Computed values

trigonal ScGaS3 (space group P-3m1)
functional: HSE06
calculated minimum vertical gap between the valence and conduction bands: 1.86 eV

orthorhombic GaAlO3 (space group Pna2_1)
functional: HSE06
calculated minimum vertical gap between the valence and conduction bands: 5.44 eV
experimental value: GaAlO3 (alloy, R-3c): band gap 6.45 eV (film, XPS energy-loss onset)

rhombohedral AsI3 (space group R-3)
functional: HSE06+D3
calculated minimum vertical gap between the valence and conduction bands: 2.85 eV
crystal density: 5.30 g cm⁻³
energy above the lowest-energy combination of other phases: -75 meV/atom
experimental value: density 4.73 g/cm³ (hexagonal, 298 K)

cubic Tl3NbSe4 (space group I-43m)
functional: HSE06
calculated minimum vertical gap between the valence and conduction bands: 2.61 eV

monoclinic InSI (space group P2_1/c)
functional: HSE06
calculated minimum vertical gap between the valence and conduction bands: 2.90 eV

trigonal SrMg2Sb2 (space group P-3m1)
functional: HSE06
calculated minimum vertical gap between the valence and conduction bands: 2.18 eV

tetragonal SrZnH4 (space group I4_1/a)
functional: HSE06
calculated minimum vertical gap between the valence and conduction bands: 4.22 eV

rhombohedral YBiO3 (space group R-3)
functional: HSE06
calculated minimum vertical gap between the valence and conduction bands: 4.00 eV
experimental value: YBiO3 (defective fluorite-type cubic, Fm-3m): smallest direct gap 3.6 eV (film, spectroscopic ellipsometry and optical transmission)

PbHgF6 (space group R-3)
functional: HSE06
calculated minimum vertical gap between the valence and conduction bands: 3.08 eV

Tl3PO4 (space group P63)
functional: HSE06
calculated minimum vertical gap between the valence and conduction bands: 3.64 eV

trigonal RbBaBiF6 (space group P3)
functional: r2SCAN
calculated minimum vertical gap between the valence and conduction bands: 6.00 eV

orthorhombic InAlSiS4 (space group I222)
functional: r2SCAN
calculated minimum vertical gap between the valence and conduction bands: 3.10 eV